First-principles data

Compound; Space group; System; Theory; Remark; Result; expt.
orthorhombic Rb2Ag2ZrSe4; C222; -; r2SCAN; -; median energy of optical transitions 5.378 eV; -
Ta2GaSi; P63/mmc; -; r2SCAN; -; electronic density of states near the Fermi level (within about 0.2 eV) 0.529 states/eV per atom; -
tetragonal MgLuCu2; P4/mmm; -; HSE06; -; theoretical band-gap energy 0.0 eV; -
orthorhombic Ir2GaB; Cmcm; -; MS1; doubtful: it includes the strain energy of another functional's geometry; formation energy per atom -0.2 eV atom⁻¹; -
tetragonal carbon dioxide; P4_2/mnm; under 0.5 GPa pressure; PBEsol+D3; -; theoretical band-gap energy 6.6 eV; -
tetragonal Ni5AlSe2; I4/mmm; (001)-plane biaxial strain: +2.25%; r2SCAN+rVV10; -; volume 15 Å³/atom; -
tetragonal LuCuP2; P4/nmm; -; HSE06; -; electronic density of states near the Fermi level (within about 0.2 eV) 0.174 states/eV per atom; -
tetragonal CuFePb; P4/nmm; -; PET-OMat-S (machine-learned potential); -; bulk modulus B0 72 GPa; -
monoclinic CrFe2S4; Cm; -; MACE-MPA-0 (machine-learned potential); -; volume 14 Å³/atom; -
monoclinic Y4SnTe4; C2/m; (100)-plane biaxial strain: +1.5%; r2SCAN; -; "electronic density of states near the Fermi level (within about 0.2 eV) 0.049 states/eV per atom; E_strain 3.218 meV per atom; avg. in-plane stress (+ = tension) 1.058 GPa"; -
monoclinic CuAg3Cd2Ge2S4Se4; C2; -; SCAN0; -; theoretical band-gap energy 2.0 eV; -
tetragonal Ba2AgTl4Al3; P-4m2; -; HSEsol; -; electronic density of states near the Fermi level (within about 0.2 eV) 0.336 states/eV per atom; -
body-centered tetragonal indium; -; +1% [001] uniaxial strain; r2SCAN; -; "reflectivity at 589 nm 88.76 %; 589 nm refractive index 1.161; imaginary part of the refractive index at 589 nm 6.053; 193 nm refractive index 0.121; imaginary part of the refractive index at 193 nm 1.830"; unstrained In (I4/mmm): refractive index 1.02 (at 500 nm)
monoclinic CaIn2SiO6; Cc; under 6 GPa pressure; HSE06; -; theoretical direct band gap 3.964 eV; -
monoclinic HfSi3O8; C2/m; -; HSE06@PBE; -; theoretical band-gap energy 5.5 eV; -
ScTe; P63/mmc; +1.5% biaxial strain in the (10-10) plane; r2SCAN; -; "length of lattice vector c 13.96 Å; ρ 5.556 g/cm3; average nearest-neighbor distance ⟨dNN⟩ 2.925 Å; shortest bond length from Te to its first coordination sphere 2.906 Å; distance from Te to its farthest first-shell neighbor 3.005 Å; relative change in the (10-10) interplanar spacing -1.455 %"; "unstrained ScTe (P63/mmc): a = 4.097, c = 13.602 Å (293 K, diffraction); unstrained ScTe (hexagonal, P63/mmc): density 5.65 g/cm³ (298 K)"